Simulation summary

- BiAsSe3 (R3m): MGGAC orientationally averaged effective hole mass (harmonic average) 0.805 m_0
- Lu2C3N6 (C2/m): GGA-PBEsol atomic volume 11.8 Å³/atom; vs observed: Lu2C3N6 (R32): volume 15.16 Å³/atom (293 K, diffraction)
- Ag4TeSe2 (P1), -1% uniaxial strain parallel to [100]: GGA-PBEsol maximum first-shell bond length around tellurium 2.918 Å, strain averaged over the two transverse directions 0.424 %
- TaV5Rh2 (P-4m2), -2% equibiaxial strain in (001): BEEF-vdW strain energy per atom 17.45 meV per atom, mean in-plane normal stress in the tension-positive convention -9.760 GPa